Calculated properties

At the r²SCAN level, trigonal Zn$_8$SSe$_7$ (P3m1) shows a volume per atom of 22.4 Å³ per atom.
According to PBEsol, tetragonal SnZnO$_2$ (I4mm) has a volume per atom of 15.9 Å³ per atom.
At the LDA level, monoclinic Sc$_4$SbTe$_4$ (C2/m) shows a volume per atom of 25.7 Å³ per atom.
At the HSE06 level, BaCaN4 (C2) (-2% biaxial strain in the (001) plane) shows a volume per atom of 15.3 Å³ per atom.
According to PBEsol, Li3Nb3FeOs2Sn3 (Imm2) has a volume per atom of 15.1 Å³ per atom.
At the PBEsol level, tetragonal Ba$_2$TeS (P4/mmm) shows a volume per atom of 37.2 Å³ per atom.
At the r2SCAN+D3(BJ) level, Se (C2/m) (at 3 GPa) shows a volume per atom of 25.1 Å³ per atom. When Se (P21/c) at ambient pressure is measured, the volume is 30.28 Å³/atom (diffraction).
At the HSE06 level, Zn2CdHgS3Se (Pm) shows a volume per atom of 23.5 Å³ per atom.
At the PBEsol level, Zr4Ag4Al3Ga (Imm2) (remark: doubtful: it relaxed to a cell whose proportions differ from the given one's by over 8%) shows a volume per atom of 18.1 Å³ per atom.
At the HSE06 level, CaCuIn2 (Cmcm) (at 0.5 GPa) shows a volume per atom of 22.4 Å³ per atom. Experiment gives CaCuIn2 (Cmcm) at ambient pressure a volume of 22.09 Å³/atom (diffraction).
At the SevenNet-0 (machine-learned potential) level, CoNi2Cu (P4/mmm) shows a volume per atom of 11.3 Å³ per atom.
At the GFN1-xTB (tight binding) level, Ru7Ir (P-6m2) shows a volume per atom of 14.2 Å³ per atom.
According to PET-MAD-S 1.6 (machine-learned potential), monoclinic Cd$_2$Zn$_3$S$_2$Te$_3$ (Cm) has a volume per atom of 27.0 Å³ per atom.
According to r2SCAN+SOC, tetragonal V$_3$HfP$_2$ (I4mm) (-1.5% isotropic strain within the (110) plane) has a volume per atom of 13.6 Å³ per atom.
At the r2SCAN+D4 level, Ni2In-type calcium fluoride shows a volume per atom of 11.9 Å³ per atom. In the lab, CaF2 (Fm-3m) shows a volume of 13.50 Å³/atom (100 K, diffraction).
At the PET-OMat-S (machine-learned potential) level, tetragonal BiIn$_2$P (P$\bar{4}$m2) shows a volume per atom of 32.9 Å³ per atom.
At the HSE06+D3(BJ) level, monoclinic SbS$_2$ (C2/m) (+0.5% isotropic strain within the (001) plane) shows a volume per atom of 21.8 Å³ per atom.
At the r2SCAN+D3(BJ)-ATM level, rhombohedral Si$_5$C$_3$ (R3m) (uniaxially strained by -1% along [0001]) shows a volume per atom of 12.2 Å³ per atom.
According to r2SCAN-L, orthorhombic WTa$_5$ (Cmmm) has a volume per atom of 17.8 Å³ per atom.
According to PBEsol, trigonal InCdCrF$_6$ (P312) has a volume per atom of 16.9 Å³ per atom.
According to OFR2, rhombohedral Nb$_5$VN$_6$ (R32) has a volume per atom of 10.4 Å³ per atom.
At the r²SCAN level, tetragonal ZnRh$_3$Ag$_2$ (P4/mmm) shows a volume per atom of 14.9 Å³ per atom.
At the PET-OMat-S (machine-learned potential) level, cubic AuPt$_6$Sb (Fm$\bar{3}$m) shows a volume per atom of 16.5 Å³ per atom.
According to PBEsol, Be2HgSSe2 (Cmc21) has a volume per atom of 19.0 Å³ per atom.
At the r²SCAN level, Cd3MgS3Se (P3m1) shows a volume per atom of 25.5 Å³ per atom.
At the PBEsol level, orthorhombic GeSi$_2$ (Imma) (at 4 gigapascals) shows a volume per atom of 20.0 Å³ per atom.
According to HSE06, triclinic manganese hexafluorotitanate (MnTiF$_6$) (P$\bar{1}$) has a volume per atom of 15.7 Å³ per atom.
At the r²SCAN level, KGdTe2 (R-3m) shows a volume per atom of 36.3 Å³ per atom. In the lab, it shows a volume of 35.66 Å³/atom (diffraction).
According to optPBE-vdW, tetragonal HgAg$_2$GeTe$_4$ (I$\bar{4}$2m) (+1.5% isotropic strain within the (100) plane) has a volume per atom of 34.1 Å³ per atom.
At the PET-OMAD-S+D3(BJ) (machine-learned potential) level, tetragonal Al$_4$GaP$_5$ (I$\bar{4}$m2) shows a volume per atom of 19.9 Å³ per atom.
According to PET-OMAD-S (machine-learned potential), monoclinic Hg$_3$ZnSSeTe$_2$ (Cm) has a volume per atom of 28.9 Å³ per atom.
According to PBEsol, cubic BaSnO3 (Pm-3m) has a volume per atom of 14.0 Å³ per atom. Experimentally, it has a volume of 13.87 Å³/atom (diffraction).